Calculated properties

CuAu-type GaCuSe2 / PET-MAD-S 1.6 (machine-learned potential) / volume: 22 Å³/atom [experiment: GaCuSe2 (I-42d): volume 21.76 Å³/atom (293 K, diffraction)]
ordered Sc0.8Al0.2N (C2/m, No. 12) / DFT (PBEsol) / calculated band gap: 0.1 eV
Ti3NbAl2C2 (P3m1), F substituting for C (next to 3 Nb and 3 Ti), 1 in 8 / DFT (PBE) / energy of substitution: 0.0 eV
Sc2YN3 (C2/m, No. 12) / DFT-LDA / volume: 12 Å³/atom